Computed values

r2SCAN+rVV10 run on monoclinic Li7Pr2C (P2_1/m, monoclinic) finished: formation energy from the elements = -0.04 eV per atom
DFT (r2SCAN) run on tetragonal LaTl (P4/mmm, tetragonal) finished: average volume per atom = 31.1 Å^3/atom; vs experimental value: LaTl (Pm-3m): volume 30.49 Å³/atom (diffraction)